Computed values

At the DFT (PBEsol) level, Y3ScO6 (space group #148) (+2% uniaxial strain along [11-20], other dimensions held) shows a calculated lowest direct bandgap of 4.480 eV.
According to mTASK, tetragonal yttrium niobate (+1.5% uniaxial strain along [001], other dimensions held) has a calculated lowest direct bandgap of 5.330 eV. When unstrained YNbO4 (monoclinic fergusonite, C2/c) is measured, the band gap is 4.55 eV (powder, UV-vis diffuse reflectance).
According to DFT-LDA, MgZn5O6 (space group #164) (at 12 GPa) has a calculated lowest direct bandgap of 1.625 eV.
According to TASK, ordered Rb0.5K0.5ZnP (space group #164) has a calculated lowest direct bandgap of 2.370 eV.
According to WC, AgAl2O3Cl (space group Cm) has a calculated lowest direct bandgap of 1.765 eV.
According to mBJ, YZnSbO (space group #129) has a calculated lowest direct bandgap of 1.186 eV.
At the SCAN+rVV10 level, Li2ZnGeTe4 (space group #82) shows a calculated lowest direct bandgap of 1.574 eV.
According to hybrid DFT (HSE06), BaBe2As2 (space group #139) (on the lattice of BaBe2P2) has a calculated lowest direct bandgap of 0.585 eV.
According to DFT (PBEsol), CaO2 (space group Immm) (-2.25% biaxial strain in the (100) plane, other dimensions held) has a calculated lowest direct bandgap of 2.431 eV.
According to OFR2, ZrSi2O6 (space group #162) (on the lattice of ZrGe2O6) has a calculated lowest direct bandgap of 3.439 eV.
According to GLLB-SC, In2S3 (space group Imm2) (+2% uniaxial strain along [100]) has a calculated lowest direct bandgap of 2.280 eV. Experiment gives unstrained In2S3 (β, I41/amd) a smallest direct gap of 2.03 eV (300 K, optical).
At the evGW0@PBEsol level, Li2TlAsCl6 (space group R-3) shows a calculated lowest direct bandgap of 4.771 eV.
At the hybrid DFT (HSE06) level, LiSrBi (space group #194) shows a calculated lowest direct bandgap of 1.207 eV and a median optical transition energy of 3.377 eV.
At the DFT (PBEsol) level, ordered MgS0.8Se0.2 (space group #139) shows a calculated lowest direct bandgap of 2.631 eV.
At the DFT (PBEsol) level, ordered MgPbS0.5Se1.5 (space group #156) shows a calculated lowest direct bandgap of 1.553 eV.
At the AK13 level, Rb2KTlI4 (space group #10) shows a calculated lowest direct bandgap of 5.250 eV.
According to RS-DDH, Ga2Al5As5Sb2 (space group #160) has a calculated lowest direct bandgap of 1.015 eV.
At the hybrid DFT (HSE06) level, Cs2AgGaCl6 (space group #225) shows a calculated lowest direct bandgap of 2.376 eV.
At the hybrid DFT (HSE06) level, wurtzite magnesium telluride (+1.5% biaxial strain in the (0001) plane) shows a calculated lowest direct bandgap of 3.121 eV, a strain energy of 2.988 meV per atom and an average in-plane stress (tensile positive) of 0.954 GPa. Measurements on unstrained MgTe (β, wurtzite, P63mc) find a band gap of 3.49 eV (direct).
At the hybrid DFT (HSE06) level, ordered Ga0.2Al0.8P0.2As0.8 (space group #44) (at 1.5 GPa) shows a calculated lowest direct bandgap of 2.166 eV.
At the hybrid DFT (HSE06) level, ordered Hg0.5Cd0.5Se0.75Te0.25 (space group #6) (-1.5% biaxial strain in the (100) plane) shows a calculated lowest direct bandgap of 0.331 eV.
According to r2SCAN+D3(BJ), ZnTe (space group F-43m) (+1.5% shear strain between [110] and [001]) has a calculated lowest direct bandgap of 1.904 eV. In the lab, unstrained ZnTe (F-43m) shows a band gap of 2.26 eV (298 K).
At the r2SCAN+D3(BJ) level, Hf2SnS2Se4 (space group #156) (+3% biaxial strain in the (0001) plane, other dimensions held) shows a calculated lowest direct bandgap of 1.637 eV.
At the WC level, Zn3Al2S5Se (space group #146) (-1.5% biaxial strain in the (0001) plane) shows a calculated lowest direct bandgap of 2.365 eV.
According to DFT-LDA, B3PAsSb (space group #156) (-1.5% biaxial strain in the (0001) plane) has a calculated lowest direct bandgap of 1.718 eV.
At the HSEsol level, Ba2CuO2Cl (space group R-3m) shows a calculated lowest direct bandgap of 3.866 eV.
At the DD-RSH-CAM level, Cu2ZnBr4 (space group P-42m) shows a calculated lowest direct bandgap of 4.527 eV.
According to mBJ, Ca6SeS5 (space group #189) has a calculated lowest direct bandgap of 3.644 eV.
According to HISS, Ag2SiS3 (space group Cc) (-1% uniaxial strain along [010]) has a calculated lowest direct bandgap of 3.143 eV, a strain energy of 0.411 meV per atom and a uniaxial stress (+ tensile, − compressive) of -0.613 GPa.
According to rev-vdW-DF2, anatase (titanium dioxide) (+1.5% uniaxial strain along [110]) has a calculated lowest direct bandgap of 2.319 eV. Measurements on unstrained TiO2 (anatase, I41/amd) find a smallest direct gap of 3.98 eV (experiment quoted from earlier work).
At the DFT (r2SCAN) level, ordered In0.2Al0.8P (space group #160) (+1% biaxial strain in the (0001) plane, other dimensions held) shows a calculated lowest direct bandgap of 2.393 eV.
At the hybrid DFT (HSE06) level, KSrI3 (space group #63) shows a calculated lowest direct bandgap of 4.800 eV.